First-principles data

We ran DFT (PBEsol) on Hf3Ir5 (Pbam) and found that its V/N is 16.1 Å^3/atom. We ran PET-MAD-S 1.6 (machine-learned potential) on YAsS (Pnma) and found that its V/N is 20.9 Å^3/atom. We ran MACE-MPA-0 (machine-learned potential) on Cd2SeS (Cmmm) and found that its V/N is 29.6 Å^3/atom. We ran PET-OMat-S (machine-learned potential) on CoNi2Pt2Pd (I-4m2) and found that its V/N is 13.3 Å^3/atom. When Pd3CuIn2 (P4/mmm) is calculated with DFT (PBEsol), the V/N is 15.7 Å^3/atom. When Ba3SiI2 (Fddd) is calculated with DFT (PBEsol), the V/N is 41.9 Å^3/atom. As measured, it has a volume of 43.50 Å³/atom (diffraction). When SrZrSbAsO8 (Cm) is calculated with PBE0-1/3, the V/N is 15.8 Å^3/atom. When Ba2ZnSn (P21/m) is calculated with DFT (PBEsol), the V/N is 36.0 Å^3/atom. We ran PET-OMat-S (machine-learned potential) on AgFeRh4AlGa (I-4m2) and found that its V/N is 14.2 Å^3/atom. We ran PET-OMAD-S (machine-learned potential) on ZnCdAs4 (F222) and found that its V/N is 22.7 Å^3/atom. We ran PET-OMat-S (machine-learned potential) on LiCrGe2O6 (C2/c) and found that its V/N is 11.7 Å^3/atom. Experiment gives LiCrGe2O6 (P21/c) a volume of 10.79 Å³/atom (295 K, diffraction). We ran DFT (r2SCAN) on BaCaP2 (P-6m2) and found that its V/N is 29.1 Å^3/atom. We ran hybrid DFT (HSE06) on MoWRu4Ni4 (Amm2) and found that its V/N is 12.6 Å^3/atom. When Mg6Sb2N (Fm-3m) is calculated with DFT (PBEsol), the V/N is 19.2 Å^3/atom. When Zr2Ti3Ni2 (C2/m) is calculated with r2SCAN+rVV10, the V/N is 16.8 Å^3/atom. When TiMo4 (R-3m) is calculated with PET-OMAD-S (machine-learned potential), the V/N is 15.3 Å^3/atom. When NbWV2S5Te3 (Pm) is calculated with r2SCAN+D3(BJ), the V/N is 21.5 Å^3/atom. We ran hybrid DFT (HSE06) on Ni4Cu (C2/m) (remark: doubtful: the cell isn't fully relaxed) and found that its V/N is 11.7 Å^3/atom. We ran PET-OMat-S (machine-learned potential) on Ru4CoAl5 (P4/mmm) and found that its V/N is 13.2 Å^3/atom. We ran DFT (r2SCAN) on ScGa (Cmcm) and found that its V/N is 19.9 Å^3/atom. When it is measured, the volume is 19.98 Å³/atom (diffraction). When SrCaAuO2Cl (P2/m) is calculated with hybrid DFT (HSE06), the V/N is 20.7 Å^3/atom. We ran DFT (r2SCAN) on La2Ir2RhHg (C2/m) and found that its V/N is 20.2 Å^3/atom. We ran DFT (r2SCAN) on Ti13Ni2 (P-1) and found that its V/N is 16.2 Å^3/atom. When Cu2CdO4 (Fd-3m) is calculated with SevenNet-l3i5 (machine-learned potential), the V/N is 11.8 Å^3/atom. We ran r2SCAN+D3(BJ) on CaLaRh2Sn4 (P-1) and found that its V/N is 22.6 Å^3/atom. When Co2Cu2Al (I4/mmm) is calculated with DFT (LDA), the V/N is 10.7 Å^3/atom. When CdPo (F-43m) is calculated with DFT (r2SCAN), the V/N is 38.5 Å^3/atom. In experiments on it, the volume is 37.01 Å³/atom (diffraction). When Sr5CaHfO8 (Immm) is calculated with DFT (r2SCAN), the V/N is 16.9 Å^3/atom. We ran r2SCAN+rVV10 on Nb4CoAs (P4/mcc) and found that its V/N is 16.2 Å^3/atom. When Ga2In3P2Sb3 (Cm) is calculated with DFT (PBEsol), the V/N is 28.4 Å^3/atom. When Pd4Cu5 (I4/mmm) is calculated with r2SCAN+rVV10, the V/N is 13.0 Å^3/atom. We ran hybrid DFT (HSE06) on Ir4Mg2CdSi (Fmm2) and found that its V/N is 14.4 Å^3/atom.